Calculated properties

With AM05, we obtain for GaZr$_{2}$Sb$_{3}$ (P$\bar{4}$m2) (remark: doubtful: it includes the strain energy of another functional's geometry) an E$_{form}$ of -0.64 eV atom⁻¹.
With r2SCAN, we obtain for Ru$_{3}$TaSi$_{2}$ (P4/mmm) a calculated bandgap energy of 0.00 eV.
Calculations on Zr$_{3}$MgN (Pmmm) (uniaxially strained by -1.2% along [100]) with PBEsol yield a V/N of 18.5 Å3/atom.
With r2SCAN, we obtain for antiperovskite Mg$_{3}$NBi (external pressure of 5 GPa) an a-axis lattice constant of 4.308 Å, a density of 6.144 g/cm^3, an average nearest-neighbour interatomic distance of 2.333 Å, a min. Bi–1NN distance of 3.046 Å, a longest Bi bond length in the first coordination shell of 3.046 Å and a ΔV/V$_{0}$ of -5.307 %.
With Stillinger-Weber (force field), we obtain for ordered Cd$_{0.25}$Hg$_{0.75}$S (R3m) (external pressure of 0.5 GPa) a wavenumber of the lowest-lying optical phonon at the Brillouin zone centre (negative if imaginary) of 40.91 cm-1.
With PBEsol, we obtain for Pd$_{2}$NbZr$_{3}$ (P4/mmm) a calculated bandgap energy of 0.00 eV.
Calculations on CaLi$_{4}$N$_{2}$ (I4$_{1}$/amd) with PBEsol yield an E$_{form}$ of -0.56 eV atom⁻¹.
Calculations on Mo (Im-3m) (-1.6% biaxial strain in the (110) plane) with PET-OMAD-S (machine-learned potential) yield a V/N of 15.1 Å3/atom. Experimentally, unstrained Mo (Im-3m) has a volume of 15.58 Å³/atom (diffraction).